First-principles data

Task: estimate the rSCAN result for KInH2 [Cmcm, No. 63].
Answer: volume 21.6 Å³ per atom

Q: What does r2SCAN give for MnSc2S2Se2 [P1, No. 1]?
A: The volume is 27.2 Å³ per atom.

Task: estimate the r2SCAN+SOC result for Al3InSe4 [Pm-3m, No. 221].
Answer: volume 21.6 Å³ per atom

Q: What does PBEsol give for ZnPbSn2P3Sb [P1]?
A: The volume is 26.7 Å³ per atom.

Task: estimate the r2SCAN result for BaSrPI [R3m, No. 160].
Answer: volume 37.7 Å³ per atom

Task: estimate the LDA result for CsK2OCl [P4/mbm, No. 127].
Answer: volume 27.1 Å³ per atom

Q: What does r2SCAN give for BaB2SiS6 [P1, No. 1]?
A: The volume is 19.4 Å³ per atom.

Q: What does r2SCAN give for LuScInF7 [Amm2, No. 38]?
A: The volume is 15.3 Å³ per atom.

Q: What does HSE06 give for stannite Cu2ZnSiTe4 [I-42m] (+2.4% biaxial strain in the (100) plane)?
A: The volume is 27.5 Å³ per atom.

Measurements on WS2 (P63/mmc) at ambient pressure find a volume of 17.68 Å³/atom (diffraction).
Task: estimate the vdW-DF-C09 result for 2H-WS2 [P63/mmc] (at 3 GPa).
Answer: volume 16.7 Å³ per atom

In experiments on Cd2GeO4 (Pnma), the volume is 13.54 Å³/atom (diffraction).
Task: estimate the B1WC result for Cd2GeO4 [I-42m, No. 121].
Answer: volume 16.1 Å³ per atom

Q: What does PET-OMat-S (machine-learned potential) give for Pb4SSe2Te [Pmm2, No. 25]?
A: The volume is 31.1 Å³ per atom.